First-principles data

With PBEsol, we obtain for Ga2AlN3 (No. 156) (+2% (0001) biaxial strain) an out-of-plane strain normal to (0001) of -0.825 %.
With r²SCAN, we obtain for AuCuIn2 (No. 164) a mean atomic volume of 20.4 Å^3/atom.
Calculations on cubic AlAs (-2.4% (110) biaxial strain) with HSE06@PBE yield a calculated bandgap energy of 1.71 eV. In experiments on unstrained AlAs (F-43m), the band gap is 2.17 eV (300 K, indirect).
With HSE06@PBE, we obtain for antiperovskite Sr3NSb (No. 221) (under 1 GPa) a calculated Eg (direct) of 1.116 eV. Measurements on Sr3NSb (Pm-3m) find an optical gap of 1.15 eV (at an unstated temperature, by diffuse reflectance, on a powder).
With PBEsol, we obtain for cubic BAs (No. 216) (+3% (001) biaxial strain) (remark: without LO-TO splitting) a highest Γ-point phonon frequency of 663 cm⁻¹. In experiments on unstrained BAs (zinc blende, F-43m), the highest zone-centre phonon is 697.7 cm⁻¹ (single crystal, Raman spectroscopy).
With PBE, we obtain for WC-type TaN (+1.5% axial strain in the [0001] direction) a mean atomic volume of 11.1 Å^3/atom. In the lab, unstrained TaN (P-6m2) shows a volume of 10.78 Å³/atom (diffraction).
With PBEsol, we obtain for PtAg (R-3m) (on the lattice of PtCu) a lowest zone-center optical phonon frequency (negative if imaginary) of 133.0 cm⁻¹, an e-ph resistivity at 300 K (I ∥ ab) of 1.790 micro-ohm cm, a c-axis resistivity due to electron-phonon scattering at 300 K of 2.428 micro-ohm cm, an EPC constant λ of 0.120 and a 300 K electron mean free path of 54.48 nm.
Calculations on NaGe2 (No. 164) with LDA (remark: without LO-TO splitting) yield a highest Γ-point phonon frequency of 261 cm⁻¹.
With r²SCAN, we obtain for hcp Mg (P63/mmc) an e-ph resistivity at 300 K (I ∥ ab) of 4.398 micro-ohm cm, a c-axis resistivity due to electron-phonon scattering at 300 K of 3.717 micro-ohm cm, an EPC constant λ of 0.230 and a 300 K electron mean free path of 26.91 nm. In the lab, it shows a resistivity of 4.48 μΩ cm (hcp, in the basal plane, 298 K), a resistivity of 3.84 μΩ cm (along c, 293 K, critical evaluation of published data) and an electron–phonon coupling constant of 0.35 (recommended thermodynamic lambda).
With r²SCAN, we obtain for RuO2 (P42/mnm) (-0.5% uniaxial strain along [110]) a mean atomic volume of 10.4 Å^3/atom. In experiments on unstrained RuO2 (P42/mnm), the volume is 10.46 Å³/atom (diffraction).
Calculations on gamma''-NbNi3 (No. 139) with PBEsol yield a ΘD (elastic) of 475.4 K.
With PBEsol, we obtain for cubic SrF2 (-1.6% (001) biaxial strain) a density ρ of 4.436 g cm⁻³, an average distance from each atom to its closest neighbor of 2.481 Å, a d_min(Sr–first shell) of 2.481 Å, a longest Sr bond length in the first coordination shell of 2.481 Å and an out-of-plane strain normal to (001) of 1.247 %. When unstrained SrF2 (fluorite, Fm-3m) is measured, the density is 4.277 g/cm³ (from X-ray cell).
Calculations on wurtzite ZnO (No. 186) (+2.25% axial strain in the [0001] direction) with vdW-DF-cx yield a mean atomic volume of 12.0 Å^3/atom. As measured, unstrained ZnO (P63mc) has a volume of 11.80 Å³/atom (diffraction).
Calculations on AlBNAs (No. 160) with PBEsol yield a formation enthalpy of -0.62 eV atom⁻¹.
Calculations on α-quartz SiO2 (No. 152) with revPBE+D3(BJ) yield a formation enthalpy of -2.71 eV atom⁻¹. Experiment gives SiO2 (P3121) a formation enthalpy of -911.5 kJ/mol (low-temperature quartz, 298 K).
With PBEsol, we obtain for Co2ZrSi2 (No. 69) a mean atomic volume of 13.2 Å^3/atom.
With PBEsol, we obtain for NaCl-type ScSb a mean atomic volume of 24.4 Å^3/atom. Experimentally, it has a volume of 25.05 Å³/atom (diffraction).
With rSCAN, we obtain for Al2AsSb (P-4m2) (+1% biaxial strain in the (001) plane) a mean atomic volume of 26.3 Å^3/atom.
Calculations on Ba2SrAl3Si3H3 (No. 146) with optB88-vdW yield a calculated bandgap energy of 0.82 eV.
With r²SCAN, we obtain for TiMo2 (No. 139) a lowest zone-center optical phonon frequency (negative if imaginary) of 220.8 cm⁻¹.
Calculations on CdZnSe2 (P-4m2) with PBEsol yield an elastic modulus C13 of 50.15 GPa, an elastic modulus C33 of 77.25 GPa, an elastic modulus C44 of 28.65 GPa, a Voigt-Reuss-Hill Poisson ratio ν_VRH of 0.341, a longitudinal sound velocity vl (polycrystalline) of 3.931 km s⁻¹ and a transverse acoustic velocity vT in polycrystalline form of 1.930 km s⁻¹.
Calculations on Ta3Ni (Pm-3m) with PBEsol yield a calculated bandgap energy of 0.00 eV.
Calculations on NaCl-type KH with GW (G₀W₀@PBE) yield a calculated Eg (direct) of 6.094 eV.
Calculations on hexagonal close-packed Re with LDA yield a mean atomic volume of 14.3 Å^3/atom. In the lab, it shows a volume of 14.71 Å³/atom (diffraction).